Computed values

Calculations on In6As2PSb3 (C2/m) with rev-vdW-DF2 (remark: doubtful: it includes the strain energy of another functional's geometry) yield a formation energy from the elements of 0.00 eV atom⁻¹.
Calculations on zincblende GaSb (F-43m) (at 4 GPa) with PET-OMAD-S (machine-learned potential) (remark: without LO-TO splitting) yield a highest Γ-point phonon frequency of 235 cm-1. Measurements on GaSb (zinc blende, F-43m) at ambient pressure find a highest zone-centre phonon of 225.6 cm⁻¹ (Raman scattering).
Calculations on Cu3Au-type PtNi3 (+0.5% biaxial strain in the (001) plane) with WC yield a N(E) within ~0.2 eV of E_F of 1.637 states/eV per atom, an avg. Fermi velocity v_F of 2.539 10⁵ m/s, a spin polarization P close to the Fermi level of -63.05 % and a maximum atom-resolved spin moment of 0.720 μ_B.
Calculations on HfSnO4 (C2/c) (+1.5% biaxial strain in the (100) plane) with HLE17 yield a theoretical E_g of 3.48 eV.
Calculations on Bi2In2S5O (P1) (-0.75% biaxial strain in the (010) plane) with DD-PBE0 yield a theoretical E_g of 1.83 eV.
With r2SCAN+D3(BJ), we obtain for ZrSnS4 (P3m1) (1 + 1 superlattice) a lattice thermal conductivity (κ_xx + κ_yy + κ_zz)/3 at 300 K of 11.07 W/m-K, a κ_L (⊥ c, 300 K) of 15.66 W/m-K, a lattice contribution to the c-axis thermal conductivity at 300 K of 1.892 W/m-K and a direction-averaged lattice contribution to the thermal conductivity at 300 K with every element isotopically pure of 11.30 W/m-K.
With r²SCAN, we obtain for B7P2Bi3Sb2 (R3m) (at 7.5 GPa) a min. optical phonon freq. at Γ (imag. as negative) of 42.94 cm-1.
With HSE06, we obtain for CuGaBr4 (I-4) (on the lattice of CuAlBr4) a theoretical minimum direct band gap of 3.410 eV.
Calculations on Hf3TiO8 (C2/m) (on the lattice of Hf3ZrO8) with HSE06 yield a theoretical minimum direct band gap of 4.023 eV.
With PBEsol, we obtain for GdNi2B2C (I4/mmm) a min. optical phonon freq. at Γ (imag. as negative) of 124.0 cm-1.
With LDA, we obtain for NiSn2 (Fm-3m) (remark: doubtful: the k-mesh, or the interpolation on it, may be too coarse) a N(E) within ~0.4 eV of E_F of 0.432 states/eV per atom.
Calculations on TiTa2Pt (Ama2) with PET-OMAD-S (machine-learned potential) yield a formation energy from the elements of -0.53 eV atom⁻¹.
With r2SCAN+D3(BJ), we obtain for MgZr3 (I4/mmm) (+1.5% biaxial strain in the (001) plane, other dimensions held) an elastic strain energy of 5.840 meV per atom and an average in-plane stress (tensile positive) of 2.764 GPa.
Calculations on W (Pm-3n) with GFN1-xTB (tight binding) yield a volume per atom of 17.7 Å3/atom. As measured, W (Pm-3n) has a volume of 16.42 Å³/atom (diffraction).
Calculations on La2In2Si3Ge (P3m1) with PBEsol yield a N(E) within ~0.4 eV of E_F of 0.394 states/eV per atom, a shear modulus (VRH average) of 30.72 GPa, a Young's modulus E in the Hill approximation of 80.36 GPa, a largest normal-mode wavenumber at the simulation cell's Brillouin-zone center of 302.6 cm-1, a mixing enthalpy with respect to P-3m1 LaInSi2 and P-3m1 LaInGe2 of 19.76 meV per atom and a VRH Poisson's ratio of 0.308.
Calculations on Cs2RbSbF6 (R3) with HSE06+BSE yield a binding energy of the lowest zero-momentum exciton of 1.719 eV, an energy of the lowest optically active exciton of 4.185 eV and a BSE refractive index at 589 nm of 1.665.
With MACE-MPA-0 (machine-learned potential), we obtain for MgBeZn2Te4 (R3m) (-0.8% biaxial strain in the (10-10) plane) a volume per atom of 28.9 Å3/atom.
With HSEsol, we obtain for Ga2SSe2 (Cm) a theoretical E_g of 1.48 eV.
Calculations on SrPdAuSi2 (I-4m2) (+2.4% uniaxial strain along [110]) with PBEsol yield a min. optical phonon freq. at Γ (imag. as negative) of 49.54 cm-1.
Calculations on SrCu2 (P6/mmm) (on the lattice of SrZn2) with r²SCAN yield a N(E) within ~0.2 eV of E_F of 0.379 states/eV per atom, an avg. Fermi velocity v_F of 7.319 10⁵ m/s, a direction-averaged Drude plasma frequency of 5.059 eV, a bare in-plane plasma frequency ω_p,ab of 5.463 eV, an intraband plasma energy for polarisation parallel to the c axis of 4.134 eV and a directionally averaged resistivity–mean free path product of 15.86 10⁻¹⁶ Ω m².
Calculations on Ni3Zn (Pm-3m) (on the lattice of Ni3Al) with PBEsol yield a min. optical phonon freq. at Γ (imag. as negative) of 188.2 cm-1.
Calculations on KSe (P6_3/mmc) with r2SCAN+D3(BJ) yield a formation energy from the elements of -1.13 eV atom⁻¹.
With HSE06, we obtain for Bi2S2Te (I4/mmm) a formation energy from the elements of -0.11 eV atom⁻¹.
With r²SCAN, we obtain for CdSnSeTe (R3m) (on the lattice of CdZnSeTe) (remark: doubtful: a control may not isolate what it is meant to, or may not be quite as described) a N(E) within ~0.2 eV of E_F of 0.519 states/eV per atom and an avg. Fermi velocity v_F of 5.049 10⁵ m/s.
Calculations on Ti2Sn (P6_3/mmc) (+3% biaxial strain in the (0001) plane) with PET-OMat-S (machine-learned potential) yield a volume per atom of 19.4 Å3/atom. Experiment gives unstrained Ti2Sn (P63/mmc) a volume of 17.81 Å³/atom (diffraction).
Calculations on TiMoGe2Si2 (Amm2) (+1% uniaxial strain along [001]) with LDA yield a theoretical E_g of 0.00 eV.
Calculations on Rb3AgI2 (Immm) with HSE06 yield a ρ of 3.302 g/cm³, a nearest-neighbor distance averaged over all atoms of 3.719 Å, a unit-cell parameter a of 5.256 Å, a lattice constant b of 7.454 Å, a cell parameter along the c axis of 15.87 Å and an avg. NN distance at the Ag site (6 neighbors) of 3.739 Å.
Calculations on Mg6IrRh2 (P-3m1) with WC yield a theoretical E_g of 0.00 eV.
Calculations on Y2ZnNiB2N2 (P-4m2) with HSE06 yield a theoretical E_g of 0.00 eV.
Calculations on SrCa2As2 (P-3m1) with PBEsol (remark: without LO-TO splitting) yield a highest Γ-point phonon frequency of 216 cm-1.
Calculations on TlGaSSe (P63mc) with PET-MAD-S 1.6+D3(BJ) (machine-learned potential) yield a single-crystal elastic constant C44 of 11.00 GPa and a VRH Poisson's ratio of 0.264.
Calculations on Ta4WV (P4/mmm) with HSE06 yield a N(E) within ~0.2 eV of E_F of 0.944 states/eV per atom.